We ran GGA-PBEsol on a neutral iridium vacancy defect (Vac(Ir)) in SrTaIr2Al in #119 (25 atoms/cell) and found that its density of states within about 0.4 eV of the Fermi level is 0.722 states/eV per atom.
We ran r²SCAN+D4 on neutral antisite tellurium on the iodine sublattice (Te(I)) in ordered GaTeBr0.5I0.5 in #8 (relative to the pure elements, supercell of 36 atoms) and found that its defect formation energy is 1.71 eV.
When Nb6CoRh in #200 is calculated with r²SCAN, the density of states within about 0.4 eV of the Fermi level is 0.875 states/eV per atom, the shear modulus (Hill average) is 90.62 GPa, the Young's modulus (Hill average) is 237.3 GPa, the elastic constant C11 is 389.6 GPa, the elastic constant C12 is 116.1 GPa and the elastic constant C44 is 68.42 GPa.
We ran GGA-PBEsol on NiTeO2 in #1 and found that its lattice constant a is 4.850 Å, its lattice constant b is 7.054 Å and its lattice constant c is 7.116 Å.
When K substituting for V in tetragonal LaVO4 in I41/amd (1 in 6) is calculated with DD-PBE0, the theoretical gap between filled and empty levels is 3.307 eV, the net spin moment of the cell is 4 μB and the largest spin moment on one atom is 0.863 μB.
We ran HSE on the (110) face of CuAu5Sn4 in #79 (11.8 Å thick film) and found that its theoretical band gap is 0.00 eV.
We ran HSE on KAgF5 in C2/m (remark: doubtful: it includes the strain energy of another functional's geometry) and found that its energy of formation is -1.42 eV/atom.
We ran HSE on the (110) face of AlVO4 in #63 (4.5 Å thick film) and found that its electron affinity is 5.75 eV.
When HfSn2SiO8 in #71 is calculated with GGA-PBEsol, the volume is 11.2 Å³/atom.
When substitutional germanium on the gallium site (Ge(Ga)) (next to 3 As and 1 P) in Ga2AlPAs2 in #5 (1 out of 12) is calculated with vdW-DF2 (remark: doubtful: it includes the strain energy of another functional's geometry), the substitution energy is 1.25 eV.
When substitutional tungsten on the tantalum site (W(Ta)) (site 2 of 2) in Ta3Ti2VC6 in #2 (1 out of 6) is calculated with AM05, the density of states within about 0.4 eV of the Fermi level is 0.365 states/eV per atom.
We ran HISS on the (100) face of Ag2SiSe3 in #36 (6.0 Å thick film) and found that its ionization energy is 6.33 eV.
We ran LDA on the (10-10) face of Y3Co2 in #164 (11.9 Å thick film) and found that its density of states within about 0.2 eV of the Fermi level is 0.804 states/eV per atom.
When substitutional gallium on the copper site (Ga(Cu)) in L10 AuCu (1 out of 16) is calculated with HSE (remark: doubtful: it relaxed to a cell whose proportions differ from the given one's by over 8%), the substitution energy is -0.32 eV.
When Ti2S3Te in Pm is calculated with PBEsol+DMFT, the theoretical band gap is 0.00 eV.
We ran GGA-PBEsol on the (010) surface of PtPdIn in C2/m (8.2 Å film) and found that its work function is 4.71 eV.
Experimentally, InP0.4As0.6 (alloy, F-43m) has a band gap of 0.79 eV (film, 77 K, photoluminescence). We ran HISS on the (100) face of ordered InP0.4As0.6 in #5 (9.5 Å thick film) and found that its theoretical smallest direct gap is 1.618 eV.
When substitutional iron on the iridium site (Fe(Ir)) (13-fold site) in Ti2Ir6B in #123 (1 out of 24) is calculated with HSE (remark: doubtful: it includes the strain energy of another functional's geometry), the substitution energy is 0.87 eV.
We ran r²SCAN on substitutional zinc on the magnesium site (Zn(Mg)) in MgYIn in #189 (11.1% Zn doping) and found that its density of states within about 0.4 eV of the Fermi level is 0.279 states/eV per atom.
We ran rev-vdW-DF2 on a neutral tellurium vacancy defect (Vac(Te)) (site 3 of 4) in TaWSe2Te2 in #156 (36 atoms/cell) and found that its density of states within about 0.4 eV of the Fermi level is 0.429 states/eV per atom.
When Mg0.25Zn0.75O (alloy, P63mc) is measured, the band gap is 3.83 eV (film, optical absorption). We ran HSE on ordered Mg0.25Zn0.75O in #11 and found that its theoretical widest gap near the Fermi level is 3.416 eV and its theoretical gap between filled and empty levels is 3.416 eV.
We ran HISS on the (10-10) face of Ca2Cu3Ga in #194 (13.8 Å thick film) (remark: doubtful: it includes the strain energy of another functional's geometry) and found that its surface energy is 0.68 J/m2.
When a neutral palladium vacancy defect (Vac(Pd)) (10-fold site) in a sheet of Pd5SnTe2 (32 atoms/cell) is calculated with r²SCAN, the density of states within about 0.4 eV of the Fermi level is 0.432 states/eV per atom.
When substitutional silicon on the lead site (Si(Pb)) in B1 PbSe (25% Si doping) is calculated with r²SCAN+rVV10, the lattice constant a is 6.079 Å, the mean distance from the doped site to its 6 nearest neighbours is 3.043 Å and the change in volume per atom is -3.529 %.